Simulation summary

- Ta2Mo (space group Fmmm, orthorhombic): r2SCAN meta-GGA density of electronic states g(E) within roughly 0.2 eV on either side of the Fermi level 0.831 states/eV per atom, mean Fermi speed 6.003 10⁵ m/s
- PtPdSi (space group F-43m): DFT (PBE) density of electronic states g(E) within roughly 0.2 eV on either side of the Fermi level 0.488 states/eV per atom, mean Fermi speed 6.203 10⁵ m/s
- Ni2B (space group I4/mcm, tetragonal), +1% equibiaxial strain in (110): DFT (PBE) density of electronic states g(E) within roughly 0.2 eV on either side of the Fermi level 0.628 states/eV per atom, total energy per atom referenced to zero strain 2.290 meV/atom, ⟨σ_∥⟩ (tension positive) 4.163 GPa
- ordered W0.5Mo0.5 (space group Pmm2, orthorhombic), ε_[010] = +2.4%, uniaxial: rev-vdW-DF2 density of electronic states g(E) within roughly 0.2 eV on either side of the Fermi level 0.534 states/eV per atom
- PtPdNi2Si4 (space group Pm), +1.6% biaxial strain in the (001) plane, other dimensions held: DFT (PBEsol) density of electronic states g(E) within roughly 0.2 eV on either side of the Fermi level 0.262 states/eV per atom, total energy per atom referenced to zero strain 8.454 meV/atom, ⟨σ_∥⟩ (tension positive) 6.127 GPa
- HgPb2 (space group I4/mcm): r2SCAN meta-GGA density of electronic states g(E) within roughly 0.2 eV on either side of the Fermi level 0.452 states/eV per atom
- HfNiSi2 (space group Pmn21, orthorhombic), +1.5% equibiaxial strain in (001): r2SCAN meta-GGA density of electronic states g(E) within roughly 0.2 eV on either side of the Fermi level 0.273 states/eV per atom
- Ru2Si (space group P-62m, hexagonal), under 5 GPa pressure: DFT-LDA density of electronic states g(E) within roughly 0.2 eV on either side of the Fermi level 0.727 states/eV per atom
- NdS (space group Fm-3m, cubic), ε_[001] = -1.2%, uniaxial: PBEsol+U (remark: doubtful: the cell isn't fully relaxed) density of electronic states g(E) within roughly 0.2 eV on either side of the Fermi level 1.014 states/eV per atom, mean Fermi speed 1.659 10⁵ m/s, spin polarization P close to the Fermi level 82.07 %, max. atomic spin moment m_s 3.498 μ_B, total energy per atom referenced to zero strain 302.1 meV/atom, axial stress under uniaxial loading (tensile positive) -10.55 GPa
- CsCl-type MgPd (space group Pm-3m, cubic): DFT (PBEsol) density of electronic states g(E) within roughly 0.2 eV on either side of the Fermi level 0.451 states/eV per atom, mean Fermi speed 7.835 10⁵ m/s, m.p. 1632 K
- Pb2BiNbO6 (space group P4/mmm, tetragonal): DFT-LDA density of electronic states g(E) within roughly 0.2 eV on either side of the Fermi level 0.178 states/eV per atom
- Mn6AgZnN2 (space group P4/mmm, tetragonal), ε_[110] = +2%, uniaxial: DFT-LDA density of electronic states g(E) within roughly 0.2 eV on either side of the Fermi level 1.010 states/eV per atom, spin polarization P close to the Fermi level -14.89 %, max. atomic spin moment m_s 2.636 μ_B, total energy per atom referenced to zero strain 3.861 meV/atom, axial stress under uniaxial loading (tensile positive) 5.910 GPa
- MnFeNi6 (space group P4/mmm), +1.5% biaxial strain in the (100) plane, other dimensions held: DFT (PBEsol) density of electronic states g(E) within roughly 0.2 eV on either side of the Fermi level 0.753 states/eV per atom, spin polarization P close to the Fermi level -37.85 %, max. atomic spin moment m_s 3.276 μ_B, total energy per atom referenced to zero strain 6.740 meV/atom, ⟨σ_∥⟩ (tension positive) 6.444 GPa
- CuSO4 (space group F-43m), at 1.5 GPa: DFT (PBEsol) density of electronic states g(E) within roughly 0.2 eV on either side of the Fermi level 0.924 states/eV per atom, spin polarization P close to the Fermi level -99.49 %, max. atomic spin moment m_s 0.612 μ_B [lab value: CuSO4 (Pnma) at ambient pressure: ordered moment = 1 μB (powder, for Cu, neutron diffraction)]
- RhCo4 (space group R-3m, rhombohedral), ε_[0001] = +1%, uniaxial: DFT (PBEsol) density of electronic states g(E) within roughly 0.2 eV on either side of the Fermi level 1.277 states/eV per atom, spin polarization P close to the Fermi level -42.45 %, max. atomic spin moment m_s 1.723 μ_B, total energy per atom referenced to zero strain 1.218 meV/atom, axial stress under uniaxial loading (tensile positive) 3.838 GPa
- A15 Ta3Ge (space group Pm-3n, cubic): DFT (PBE) density of electronic states g(E) within roughly 0.2 eV on either side of the Fermi level 1.086 states/eV per atom